Simulation summary

compound & space group & functional & remark & result & experimental value \\
\hline
tungsten ditelluride & R3m, rhombohedral & Boltzmann equation in r2SCAN+rVV10 & relaxed again to a volume 12% larger than its try's & share of the lattice thermal conductivity that is tunnelling between modes at 300 K by the Boltzmann equation in r2SCAN 0.07 %; ratio of the best direction's lattice thermal conductivity to the worst's at 300 K by the Boltzmann equation in r2SCAN 14.00; lattice thermal conductivity in its worst direction at 300 K by the Boltzmann equation in r2SCAN 1.95 W/(m K); mean width of the phonons, as a share of their frequency, at 300 K by the Boltzmann equation in r2SCAN 0.35 %; mean lattice thermal conductivity at 300 K by the Boltzmann equation in r2SCAN 18.87 W/(m K) & - \\
Al₂Fe₃Si₄ & Cmcm, orthorhombic & r²SCAN & - & volume 12.2 Å³/atom & volume 12.81 Å³/atom (293 K, diffraction) \\